ordered MgSe0.6Te0.4 in R3m, no. 160
functional: r²SCAN
atomic volume: 29.1 A^3/atom

lanthanum iron oxide (LaFeO3) in Imma, no. 74
functional: PET-OMat-S (machine-learned potential)
atomic volume: 12.5 A^3/atom
observed: LaFeO3 (Pnma): volume = 12.10 Å³/atom (50 K, diffraction)